{"formula": "rock-salt lead monotelluride", "experiment": "band gap 0.32 eV (rock salt, 300 K)", "xc": "HSEsol", "calculated bandgap energy [eV]": 1.15}
{"formula": "ZnCd3MgTe5(11-20) surface", "sg": "R3m", "case": "t_film = 9.0 Å", "xc": "PBEsol", "calculated bandgap energy [eV]": 1.67}
{"formula": "CuPt-ordered AlGaAs2(11-20) surface", "case": "t_film = 6.0 Å", "xc": "HSE06@PBE", "calculated bandgap energy [eV]": 0.82}
{"formula": "Sb4Se3SI4", "sg": "Pm", "xc": "PBEsol0", "calculated bandgap energy [eV]": 2.28}
{"formula": "Sn4S6TeSe", "sg": "R3m", "xc": "HSE03", "calculated bandgap energy [eV]": 0.69}
{"formula": "Janus SnSSe", "sg": "P3m1", "experiment": "SnSSe (alloy, P-3m1): band gap 1.59 eV (nanostructure, diffuse reflectance)", "xc": "HSE06@PBE", "calculated bandgap energy [eV]": 1.58}
{"formula": "FeB-type hafnium monosilicide", "sg": "Pnma", "xc": "rev-vdW-DF2", "calculated bandgap energy [eV]": 0.00}
{"formula": "AlGaO3(10-11) surface", "sg": "R-3", "case": "t_film = 8.1 Å", "experiment": "AlGaO3 (alloy, R-3c): band gap 6.45 eV (film, XPS energy-loss onset)", "xc": "HSE06@PBE", "calculated bandgap energy [eV]": 4.36}
{"formula": "TaZrC2(110) surface", "sg": "P4/mmm", "case": "t_film = 6.9 Å", "xc": "PBE", "calculated bandgap energy [eV]": 0.00}
{"formula": "GaAlSc2InYN6", "sg": "C2", "xc": "B3LYP", "calculated bandgap energy [eV]": 3.27}
{"formula": "SnPbBr4", "sg": "C2/m", "case": "2D slab, 1L", "xc": "GLLB-SC", "calculated bandgap energy [eV]": 4.02}
{"formula": "Ge2N2O", "sg": "Cc", "case": "(010) surface, 10.8 Å film", "xc": "HSE06@PBE", "calculated bandgap energy [eV]": 3.25}
{"formula": "tetradymite-type Sb2SeTe2", "case": "2D slab, 2-layer-thick film", "experiment": "bulk Sb2SeTe2 (R-3m): band gap 0.34 eV (296 K, optical transmission)", "xc": "PBEsol+D3", "calculated bandgap energy [eV]": 0.40}
{"formula": "SnCu3(0001) surface", "sg": "P63/mmc", "case": "t_film = 10.8 Å", "experiment": "bulk SnCu3 (Cmcm): band gap 0 eV (metallic, no gap)", "xc": "r2SCAN+D3(BJ)", "calculated bandgap energy [eV]": 0.00}
{"formula": "Ga2In4Se3S3", "case": "2D slab", "xc": "RPBE", "calculated bandgap energy [eV]": 1.45}
{"formula": "AuCu3Sn4", "sg": "P-3m1", "xc": "r2SCAN", "calculated bandgap energy [eV]": 0.00}